Computed values

Crystal, Symmetry, Case, measured, Theory, Remark, Result
WMoSe4, P-6m2, under -1.6% of biaxial strain in the (0001) plane, -, PBE+D3(BJ), -, unit-cell parameter a 3.227 Å; c lattice constant 12.83 Å
TaTiSi4, F222, "(110)-oriented surface, 8.3 Å thin film", -, DFT (PBEsol), -, computed bandgap energy 0.00 eV
KMnBi, P4/nmm, "point defect Bi(Mn) (q = 0), supercell of 24 atoms", -, optB88-vdW, -, net spin magnetization integrated over the cell 4.003 μB; maximum site-projected spin moment 4.123 μB
NaAlGe, P4/nmm, "(100) surface, 4.2 Å film", -, DFT (PBEsol), -, E_vac − E_VBM 3.17 eV
Ta3NbN4Br4, P3m1, -, -, SevenNet-l3i5 (machine-learned potential), doubtful: it includes the strain energy of another functional's geometry, mixing energy relative to NbNBr and TaNBr in the P3m1 structure 51.84 meV per atom
Mg4Zn4Te7Se, Pm, -, -, DFT (PBEsol), -, direction-averaged hole mass m_h (harmonic mean) 0.307 m₀
Ga3Al2P3As2, R3m, -, -, PET-OMat-S (machine-learned potential), -, wavenumber of the lowest-lying optical phonon at the Brillouin zone centre (negative if imaginary) 49.20 cm-1
In4As3Sb, R3m, "point defect Cd(In) (site 1 of 4), dopant: Cd, 25%", -, DFT (PBEsol), -, unit-cell parameter a 4.299 Å; c lattice constant 43.94 Å; average bond length at the dopant site (4 nearest neighbors) 2.754 Å; atomic volume change ΔΩ/Ω_0 -1.696 %
thortveitite-type Sc2Si2O7, -, -, volume = 11.47 Å³/atom (diffraction), DFT (PBEsol), -, cell volume per atom 11.5 Å3/atom
BaSrAlNbO6, I4/mmm, -, -, SevenNet-l3i5 (machine-learned potential), doubtful: the cell and its end members may not have kept one structure, mixing energy relative to Sr2AlNbO6 and Ba2AlNbO6 in the P4/mmm structure 5.418 meV per atom
Na3Cu5O4, Cm, "point defect Cu(Na) (q = 0) (10-fold site), 24-atom cell, chemical potentials of the pure elements", -, SevenNet-0+D3(BJ) (machine-learned potential), -, formation enthalpy 1.60 eV
RuCuAl4, P4/nmm, "point defect Pt(Ru), 1 out of 4", -, DFT (PBE), -, energy of substitution -1.69 eV
CdAs2, I4_122, -, "a = 7.95, c = 4.67 Å (powder, X-ray diffraction)", DFT (PBEsol), -, unit-cell parameter a 7.958 Å; c lattice constant 4.674 Å
SrCaTi2O6, Fm-3m, -, -, DFT-LDA, -, cell volume per atom 11.3 Å3/atom
Zn5S2Te3, R3m, "(11-20)-oriented surface, 6.1 Å thin film", -, DFT-LDA, -, E_vac − E_VBM 5.57 eV
GeSi8C3, P3m1, -, -, SCAN, -, DOS within ~0.4 eV of E_F 0.190 states/eV per atom